DFT results

Formula, Symmetry, Case, Functional, Remark, Result, lab value
Sb4Si3, P63/m, -, PET-OMAD-S (machine-learned potential), -, bulk modulus K 36 GPa, -
WMo, Cmme, +0.75% biaxial strain in the (001) plane, PW91, -, mean density of states in a window of roughly ±0.2 eV centred on EF 0.562 states/eV per atom; ⟨vF⟩ 7.341 10⁵ m/s, -
HgSeTeZn, R3m, -, PET-MAD-S 1.6 (machine-learned potential), -, softest optical mode frequency at q = 0 (negative if unstable) 30.22 1/cm, -
galena (PbS), -, -, HSE06@PBE, -, calculated Eg (direct) 0.625 eV, "smallest direct gap 0.41 eV (rocksalt, 300 K)"
BiScSeTe2, -, "two-dimensional crystal, uniaxial strain of +4.8% parallel to the shortest primitive vector", PBEsol, -, lateral strain ε_lat (in-plane) -1.045 %, -
HKO6Ta2, R3, -, SevenNet-l3i5 (machine-learned potential), -, formation energy from the elements -2.24 eV/atom, -
Cd2Mg2O3S, P4/mmm, -, MACE-MPA-0 (machine-learned potential), -, softest optical mode frequency at q = 0 (negative if unstable) -176.1 1/cm, -
orthorhombic MnNdO3, -, -, PBE+U, -, cell parameter a 5.948 angstrom; cell length b 7.648 angstrom; unit-cell parameter c 5.475 angstrom, "a = 5.837 Å (single crystal, 295 K, powder X-ray diffraction, on the paper's own axes)"
AgAl, R-3m, -, r2SCAN, doubtful, ⟨vF⟩ 9.648 10⁵ m/s, -
PtS2Te2Zr, -, two-dimensional crystal, LDA, -, calculated band gap Eg 0.00 eV, -
Cu2F5Li, Cmcm, +2.4% strain applied along the [001] axis, PBEsol, -, magnetization M 0.25 μB per atom, -
NbSi6Ta2, C222, -3% isotropic strain within the (001) plane, PBEsol, -, average volume per atom 13.6 Å3/atom, -